Calculated properties

Ge replacing Si (next to 5 Si, 4 V and 1 W) in VW₂MoSi₈ (space group P4/mmm) (1 out of 32) was studied in r²SCAN+D3(BJ), where its ΔE_sub equals 0.68 eV.

Within DFT-r2SCAN, the (101) surface of Hf4IrAs (space group P4/mcc) (6.3 Å film) (remark: doubtful: the differences between the cells may be largely numerical noise or rounding) is found to have a vacuum work function of 3.78 eV.

A neutral Cd interstitial in CdZn3S2Se2 (space group P-4m2) (32-atom cell, from the pure elements) was studied in PET-OMAD-S+D3(BJ) (machine-learned potential), where its E_form equals 3.13 eV.

Within DFT-HSE06, O replacing S in a sheet of BiSF (O doping level: 25%) (remark: doubtful) is found to have an EA of 5.00 eV.

A nanosheet of TiS₂ (space group C2/m) (4-layer stack) was studied in DFT (LDA), where its D(E) averaged from about 0.2 eV below to about 0.2 eV above EF equals 0.175 states/eV per atom.

Ge replacing Ga (site 2 of 6) in a sheet of Ga₆Te₅Se (1 out of 18) was studied in MACE-MPA-0 (machine-learned potential), where its ΔE_sub equals 0.86 eV.

Within r²SCAN+SOC, Ti₄In₉Hg (space group Pm) (middle one of the dopant pairs) (remark: doubtful: the average over energy may be far from the value at the Fermi level itself, and can even change the other way) is found to have a D(E) averaged from about 0.4 eV below to about 0.4 eV above EF of 0.675 states/eV per atom.

Pd4Ag3Cu (space group C2/m) was studied in TM, where its D(E) averaged from about 0.4 eV below to about 0.4 eV above EF equals 0.613 states/eV per atom.

Within HISS, Bi substituting for S (site 2 of 3) in SnGeS3 (space group P21/c) (1 in 24) (remark: doubtful) is found to have a computed largest energy gap near the Fermi level of 1.171 eV. When undoped SnGeS3 (P21/c) is measured, the band gap is 2.23 eV.

Within DFT-PBEsol, SrTi₂Nb₂O₆ (space group P4/mmm) is found to have a computed E_LUMO − E_HOMO of 0.000 eV.

A neutral vacant Ti site in Ti₂Ir₂Sn (space group P4/mbm) (30 atoms/cell) was studied in DFT-r2SCAN, where its avg. 1NN radial relaxation around the defect (+ outward, − inward) equals -0.033 Å and its largest atomic shift in the host crystal equals 0.091 Å.

Within SevenNet-0+D3(BJ) (machine-learned potential), ScSi₂TaO₈ (space group I4̄m2) is found to have a volume per atom of 10.5 A^3/atom.

The (112̄0) face of Ta₂TiSiC₄ (space group P3m1) (film thickness 6.5 Å) was studied in HISS (remark: doubtful: it includes the strain energy of another functional's geometry), where its surface formation energy equals 2.15 J m⁻².

Within r²SCAN+SOC, Nb substituting for Hf (site 2 of 2) in Hf2Zr2WC5 (space group R3m) (1 in 6) (remark: doubtful: the cells may differ in a second way, such as a distortion that only some of them made, so their differences needn't come from the stated change) is found to have a D(E) averaged from about 0.4 eV below to about 0.4 eV above EF of 0.173 states/eV per atom.

Within PBEsol0, vanadium replacing Ta in cubic double perovskite Ba₂HoTaO₆ (1 out of 4) is found to have a total magnetic moment per cell of 16 μ_B and a largest local magnetic moment (spin contribution) of 3.946 μ_B.

Within DFT-HSE06, the (100) surface of Cs2PtF4Cl2 (space group I4/mmm) (3.5 Å film) is found to have a mean nearest-neighbour (NN) spacing of 2.289 Å, a height difference between the highest and lowest nuclei in the film of 2.565 Å and a separation of the closest pair of atoms of 1.958 Å.

A thin (110)-oriented layer of Sc₃Ru₂Co (film thickness ~9 Å, {110}-oriented with respect to the parent cubic axes, Ni in place of the outermost Co) was studied in DFT-PBEsol, where its computed electronic band gap equals 0.00 eV.

Within r²SCAN+D3(BJ), a nanosheet of YbOBr (space group P4/nmm) (2-layer stack) is found to have an energy of cleavage of 0.32 J m⁻².

orthorhombic LaTiO₃ was studied in DFT-HSE06 (remark: doubtful: the cells may be in different spin or electronic states, so their differences needn't come from the stated change), where its D(E) averaged from about 0.4 eV below to about 0.4 eV above EF equals 0.344 states/eV per atom.

The (110) face of Y₂ZrAs₃ (space group I4/mmm) (film thickness 11.3 Å) was studied in DFT-HSE06, where its computed electronic band gap equals 0.00 eV.

The (110) face of NaLiZnSe₂ (space group C2/m) (film thickness 7.6 Å) was studied in DFT-HSE06, where its mean nearest-neighbour (NN) spacing equals 2.454 Å, its height difference between the highest and lowest nuclei in the film equals 7.556 Å and its separation of the closest pair of atoms equals 2.219 Å.

Within DFT-PBEsol, the (110) face of Ta₂Pd₃ (space group I4/mmm) (film thickness 6.0 Å) is found to have a D(E) averaged from about 0.2 eV below to about 0.2 eV above EF of 0.831 states/eV per atom.

Within SevenNet-0 (machine-learned potential), Y substituting for La in La3Pd2CuAl3 (space group P31m) (1 in 9) is found to have a ΔE_sub of -0.15 eV.

MnNi3 (space group P63/mmc) was studied in HISS, where its D(E) averaged from about 0.2 eV below to about 0.2 eV above EF equals 0.330 states/eV per atom, its spin polarization ratio near the Fermi energy equals -43.64 % and its largest local magnetic moment (spin contribution) equals 4.089 μ_B. Experimentally, MnNi3 (Pm-3m) has an ordered moment of 3.2 μB (for Mn, ordered alloy).